Computed values

Crystal, Symmetry, Case, lab value, Theory, Remark, Calculated minimum direct band gap [eV]
Rb2PdS2, Immm, -0.5% uniaxial strain along [100], -, WC, -, 1.551
LiI, #164, -, LiI (Fm-3m): band gap = 5.9 eV, DFT-r2SCAN, -, 4.902
AgGaSe2, #115, +2.4% uniaxial strain along [110], unstrained AgGaSe2 (I-42d): band gap = 1.83 eV, HSE12, -, 1.196
MgVAsO2F8, Cm, -, -, SCAN, -, 2.518
ordered Ga0.6Al0.4N, #119, at 6 GPa, "Ga0.6Al0.4N (alloy, wurtzite, P63mc): band gap = 4.22 eV (film, 295 K, optical transmission)", DFT-r2SCAN, -, 3.141
Ca3As2, #164, -, -, optB86b-vdW, -, 1.303
SrVNO2, #46, -, -, DD-RSH-CAM+SOC, -, 3.680
ordered BaZr0.5Ti0.5O3, #225, -, -, AM05, -, 2.337
MgCdZn2S4, P3m1, -, -, B3PW91, -, 3.146
MgLi2SiTe4, I-42m, -1% uniaxial strain along [100], -, DFT-HSE06, -, 2.249
Sr2CdSb2, #36, -, -, MS0, -, 0.887
lithium niobate-type ZnGeO3, -, -2% uniaxial strain along [11-20], -, DFT-HSE06, -, 3.713
Sc2InAlN4, Cmmm, -1% biaxial strain in the (100) plane, -, DFT-HSE06, -, 2.002
Ag3AsO4, #218, +1% biaxial strain in the (001) plane, "Ag3AsO4 (P-43n): optical gap = 1.55 eV (from a Tauc plot for direct transitions, at an unstated temperature, by diffuse reflectance, on a powder)", M06-SX, -, 1.673
H2CdO2, #8, +3% biaxial strain in the (001) plane, -, DFT-PBEsol, -, 1.659
SiS, #36, +3% biaxial strain in the (010) plane, -, HSE06+D3(BJ), doubtful, 0.678
HfSnGe2O8, Cmmm, -, -, vdW-DF3-opt2, -, 1.818
ordered CdS0.4Se0.6, #160, -, -, r²SCANh, -, 1.598
LaScTa2O8, #5, -, -, GW (G₀W₀@HSE06), -, 6.061
zinc-blende ZnSe, F-43m, +2.25% uniaxial strain along [110], "unstrained ZnSe (sphalerite, F-43m): band gap = 2.58 eV (at Γ)", LDA+U, -, 1.548
ZnS, #156, -, "ZnS (cubic, F-43m): band gap = 3.8 eV (single crystal)", DD-RSH-CAM, -, 4.138
cubic BaF2, Fm-3m, -1.6% biaxial strain in the (110) plane, "unstrained BaF2 (fluorite, Fm-3m): smallest direct gap = 11.0 eV (single crystal, Γ15-Γ1 interband transition, above exciton peak, reflection spectra)", DFT-HSE06, -, 8.944
KTlCu4Nb2S8, #6, -, -, DD-RSH-CAM+SOC, -, 3.061
ZnCd5Te6, #146, -, -, DFT-HSE06, -, 1.623
LaH2Br, #166, -, -, M06, -, 4.489
Sc4S3O4, Amm2, -, -, RS-DDH, -, 2.604
NaAg3SnSe4, #215, -, -, evGW0@r²SCAN, -, 1.463
ordered Mg0.5Hg0.5Se, #11, -, -, DD-r²SCANH, -, 1.552
ZnGeTe2, R3m, -, -, PBEsol0, -, 2.349
ZnAl2GeN4, #6, on the lattice of ZnAl2SnN4, -, DFT-r2SCAN, -, 1.517
CsRb2ScP2O8, #164, -, -, DFT-HSE06, -, 6.294
cubic ZnTe, -, +2.25% shear strain between [001] and [110], "unstrained ZnTe (cubic, F-43m): band gap = 2.2 eV (298 K)", LDA (VWN), -, 0.918